åkermanite (Ca2MgSi2O7) | AM05 | bulk elastic modulus: 86 GPa; vs observed: bulk modulus 93.5 GPa (powder, synchrotron X-ray diffraction)
wurtzite CdSe | r2SCAN0 | bulk elastic modulus: 54 GPa; vs observed: bulk modulus 53.2 GPa (ultrasonics)
Ca3Cr2Si3O12 (Ia-3d) | HSE | bulk elastic modulus: 160 GPa; vs observed: bulk modulus 162 GPa (uvarovite, powder, isothermal, static compression)
chalcopyrite CdGeAs2 (I-42d) | rev-vdW-DF2 | bulk elastic modulus: 55 GPa; vs observed: bulk modulus 69.7 GPa
Re2C (P63/mmc) | PBEsol, Reuss's bound at 300 K, on the crystal relaxed again in that | bulk elastic modulus: 417 GPa; vs observed: bulk modulus 375 GPa (single crystal, single-crystal XRD under compression)
Ba2YCu3O7 (Pmmm) | rVV10, Reuss's bound, as under hydrostatic pressure | bulk elastic modulus: 114 GPa; vs observed: bulk modulus 70.8 GPa (295 K, bulk YBCO with microcracks)
hexagonal ReB2 | vdW-DF3-opt2 | bulk elastic modulus: 345 GPa; vs observed: bulk modulus 317 GPa (polycrystal, 300 K, resonant ultrasound spectroscopy)
MnB4 (P21/c) | vdW-DF2 | bulk elastic modulus: 238 GPa; vs observed: bulk modulus 254 GPa (monoclinic, Peierls-distorted, synchrotron powder X-ray diffraction in diamond anvil cell)
LaB6 (Pm-3m) | PBE0 | bulk elastic modulus: 184 GPa; vs observed: bulk modulus 173 GPa (CaB6 type)
permingeatite (Cu3SbSe4) | OFR2 | bulk elastic modulus: 68 GPa
Mn3Sn (P63/mmc) | optB86b-vdW | bulk elastic modulus: 123 GPa; vs observed: bulk modulus 64.5 GPa (hexagonal kagome, antiferromagnetic, single crystal, 300 K, resonant ultrasound spectroscopy)
KI (Fm-3m), on the r2SCAN+rVV10 structure | AFQMC, under hydrostatic pressure (remark: in a supercell of 8 atoms, carried to the infinite crystal by the RPA) | bulk elastic modulus: 14 GPa; vs observed: bulk modulus 11.7 GPa (rocksalt, 293 K)
hexagonal CrH (P63/mmc) | vdW-DF2 | bulk elastic modulus: 215 GPa; vs observed: bulk modulus 248 GPa (298 K, DAC XRD compression)
gamma′-Ni3Al (Pm-3m) | HSEsol | bulk elastic modulus: 199 GPa; vs observed: bulk modulus 174 GPa
SrIn2As2 (P63/mmc) | revTPSS | bulk elastic modulus: 46 GPa
MnAl2O4 spinel | optB88-vdW | bulk elastic modulus: 187 GPa; vs observed: bulk modulus 200 GPa (single crystal, Brillouin scattering)
brucite Mg(OH)2 (P-3m1) | SCAN, Reuss's bound, as under hydrostatic pressure | bulk elastic modulus: 50 GPa; vs observed: bulk modulus 42 GPa (quasi-hydrostatic compression)
AlB2-type ScB2 (P6/mmm) | HSE | bulk elastic modulus: 201 GPa; vs observed: bulk modulus 196 GPa (powder, high-pressure X-ray diffraction)
Be2SiO4 (R-3) | HSEsol | bulk elastic modulus: 196 GPa; vs observed: bulk modulus 212.8 GPa (phenacite, single crystal, 298 K, adiabatic)
wurtzite ZnS (P63mc) | HSE | bulk elastic modulus: 75 GPa; vs observed: bulk modulus 76 GPa (single crystal)
rhombohedral Sb2Te3 | GGA-PBEsol | bulk elastic modulus: 37 GPa; vs observed: bulk modulus 44.8 GPa (single crystal)
dolomite CaMg(CO3)2 | AM05 | bulk elastic modulus: 89 GPa; vs observed: bulk modulus 90.7 GPa (dolomite, ordered, powder, 298 K, high-pressure synchrotron X-ray diffraction)
CaWO4 (I41/a) | HSEsol | bulk elastic modulus: 85 GPa; vs observed: bulk modulus 78 GPa
alpha-Mg3Bi2 (P-3m1) | MS2 | bulk elastic modulus: 41 GPa; vs observed: bulk modulus 38.4 GPa (resonant ultrasound spectroscopy)